Calculated properties

HgSiO3 (C2/m) was studied in PBE, where its shortest Si nearest-neighbour distance equals 1.725 angstrom and its distance from Si to its farthest first-shell neighbor equals 1.882 angstrom. Within SevenNet-0+D3(BJ) (machine-learned potential), W4Se5Te3 (Cm) is found to have a bulk modulus B of 57 GPa. Within PW91, NiCoScY (Pmc21) (remark: doubtful: it includes the strain energy of another functional's geometry) is found to have a heat of formation of -0.35 eV/atom. SnSe (F-43m) was studied in rev-vdW-DF2, where its E − E(Pnma) equals 315.6 meV per atom. Within PBEsol, NbScO4 (P-4m2) is found to have a directional harmonic mean hole mass ⟨1/mh*⟩⁻¹ of 1.272 m0. Within PBE0, Sn2PbBaO6 (Amm2) is found to have a theoretical VBM–CBM gap of 2.87 eV. Within r2SCAN, WSnO5 (Amm2) (remark: doubtful: the gap is so narrow that the bands may be inverted) is found to have a directional harmonic mean hole mass ⟨1/mh*⟩⁻¹ of 2.242 m0. TiHfY2O7 (Cm) was studied in PBEsol, where its directional harmonic mean hole mass ⟨1/mh*⟩⁻¹ equals 1.546 m0. Within HSE06@PBE, NaGe2N3 (Cmc21) (uniaxial [010] strain of -2.25%) is found to have a theoretical VBM–CBM gap of 3.71 eV. Within GFN1-xTB (tight binding), MoWSe4 (P-6m2) (+1.2% equibiaxial strain in (0001)) is found to have a lowest zone-centre optic mode frequency (negative when imaginary) of 19.32 1/cm. NiCoRu (C2/m) (uniaxial [010] strain of +1.5%) was studied in r2SCAN, where its average volume per atom equals 11.9 A^3/atom. Within PBE+D3(BJ), InTe (P-6m2) (-1.5% equibiaxial strain in (0001)) is found to have a strain component in the direction normal to (0001) of 1.125 %. Within LDA, LiSbSe2 (Cm) (+1.5% equibiaxial strain in (001)) is found to have an average volume per atom of 22.8 A^3/atom. TiHf5N6 (P2/m) was studied in PET-OMat-S (machine-learned potential), where its average volume per atom equals 11.4 A^3/atom. Within r2SCAN, Sn3S2Te (P-3m1) (remark: without LO-TO splitting) is found to have a highest Γ-point phonon frequency of 218 1/cm. Within MACE-MPA-0 (machine-learned potential), Hf2GeO6 (P-3m1) is found to have a Hill-averaged shear modulus GH of 94.90 GPa, a polycrystalline Young's modulus (Hill) of 250.5 GPa, a stiffness matrix element C11 of 362.9 GPa, a stiffness matrix element C12 of 158.5 GPa, a stiffness matrix element C13 of 192.7 GPa and a stiffness matrix element C33 of 281.5 GPa. Within PBEsol, In3AsSb2 (Imm2) is found to have a unit-cell parameter a of 4.515 angstrom, a unit cell dimension b of 13.54 angstrom, a cell parameter along the c axis of 6.364 angstrom, a density ρ of 5.660 g/cc, a mean distance to the closest neighbouring atom of 2.703 angstrom and a shortest As nearest-neighbour distance of 2.641 angstrom. Within r2SCAN, Al2GaSrSi (P-3m1) (uniaxial [1-100] strain of -1%) is found to have an average Poisson strain of 0.357 %. Mg6ZnS7 (R-3m) (+2% uniaxial strain along [0001]) was studied in r²SCAN+D3(BJ), where its CBM effective mass equals 0.44 m0. Zn5Cd2MgS8 (P3m1) (keeping the MgCd2Zn5Se8 lattice) was studied in PBE, where its mean distance to the closest neighbouring atom equals 2.506 angstrom and its mean distance between the sulfur site and the 4 closest atoms equals 2.547 angstrom. Pb2HfSnO6 (P4/mmm) was studied in r²SCANh, where its theoretical Eg^dir equals 3.653 eV. Within r2SCAN, InSr2SbO6 (P4/mmm) is found to have a stiffness matrix element C33 of 263.8 GPa, a stiffness matrix element C44 of 52.35 GPa, a polycrystalline Poisson's ratio ν (Hill average) of 0.278, an aggregate compressional wave velocity VP of 6.385 km/s, a speed of sound (shear waves, polycrystal) of 3.539 km/s and an elastic Debye temperature θD of 490.1 K. Within PBE, Zr3Si3N8 (Pm) (remark: doubtful) is found to have a CBM effective mass of 0.77 m0. Ti4ZrHfN6 (C2/m) was studied in PBEsol, where its average volume per atom equals 10.1 A^3/atom. Within LDA, Ti2ZrPb3O9 (Pmm2) (+2% equibiaxial strain in (001)) is found to have a theoretical Eg^dir of 2.182 eV. wurtzite InSb (P63mc) was studied in PBEsol, where its density ρ equals 5.673 g/cc, its mean distance to the closest neighbouring atom equals 2.820 angstrom, its unit-cell parameter a equals 4.597 angstrom, its cell parameter along the c axis equals 7.566 angstrom and its mean distance between the antimony site and the 4 closest atoms equals 2.823 angstrom. In the lab, InSb (F-43m) shows a density of 5.775 g/cm³ (298 K). In the lab, InSb (P63mc) shows a = 4.571, c = 7.522 Å (nanostructure, X-ray diffraction). Within PBEsol, Pb2SeTe (P4mm) (uniaxial [001] strain of -1%) is found to have a strain-induced change in total energy of 0.837 meV per atom and a uniaxial tensile stress (negative in compression) of -0.885 GPa. ZnP4 (P21/c) was studied in SevenNet-l3i5 (machine-learned potential), where its heat of formation equals -0.12 eV/atom. WTa2CN2 (P-6m2) was studied in PBEsol, where its unit-cell parameter a equals 2.928 angstrom, its cell parameter along the c axis equals 8.602 angstrom, its density ρ equals 15.23 g/cc and its mean distance to the closest neighbouring atom equals 2.186 angstrom. Within LDA, hexagonal MoP (P = 5 GPa) is found to have a density of states within about 0.2 eV of the Fermi energy of 0.358 states/eV per atom and a mean carrier speed at the Fermi energy of 6.659 10⁵ m/s. A freestanding sheet of SnSe2 (strained +1.5% along both in-plane axes) was studied in PBEsol, where its strain-induced change in total energy equals 4.183 meV per atom and its average in-plane stress (tensile positive) equals 1.131 N/m. Ga2PAs (Pmn21) was studied in r2SCAN, where its heat of formation equals -0.49 eV/atom.